Computed values

Crystal, Symmetry, System, Theory, Remark, Average volume per atom [Å³/atom], measured
AlInAsSb, P3m1, under biaxial strain of +0.75% in the (101̄0) plane, SevenNet-0 (machine-learned potential), -, 30.1, -
scheelite-type VLuO₄, I4₁/a, -, DFT (PBEsol), -, 11.2, "VLuO4 (I41/amd): volume 12.80 Å³/atom (298 K, diffraction)"
ordered NiSi₀.₂₅Ge₀.₇₅, Pmn2₁, uniaxial strain ε = +3% along [001], r2SCAN meta-GGA, -, 13.0, -
Si₂CN, R3̄m, -, PET-MAD-S 1.6 (machine-learned potential), -, 8.7, -
Mg3FeB8, Cmmm, +1.5% biaxial strain in the (001) plane, r2SCAN meta-GGA, doubtful, 9.3, -
Nb₂O₅, I4/mmm, -, DFT (PBEsol), -, 18.8, Nb2O5 (C2/c): volume 11.91 Å³/atom (diffraction)
fluorite HfO₂, -, -, DFT (PBEsol), -, 10.5, volume 11.15 Å³/atom (diffraction)
ZnCd₂Te₃, Cmc2₁, under biaxial strain of +1% in the (010) plane, SevenNet-0 (machine-learned potential), -, 34.3, -
TaS₂, R3̄m, -, PBE+D3(BJ), -, 18.8, TaS2 (Fmm2): volume 35.06 Å³/atom (diffraction)
SnPb₄Se₅, I4/mmm, under biaxial strain of +2% in the (001) plane, GFN1-xTB (tight binding), -, 26.2, -
SnYb₃O, Pm3̄m, -, SevenNet-l3i5 (machine-learned potential), -, 21.7, volume 22.63 Å³/atom (diffraction)
NiZrO3, R-3, -, SevenNet-0 (machine-learned potential), -, 11.8, -
MnNa₅O₅, C2/c, ferromagnetically ordered, PBE+U, -, 13.7, -
SnGe, P63mc, -, r2SCAN meta-GGA, -, 28.7, -
L12 Cu₃Au, -, -, DFT-LDA, -, 12.4, volume 13.08 Å³/atom (diffraction)
In₆PAs₄Sb, P3m1, -, GFN1-xTB (tight binding), -, 28.8, -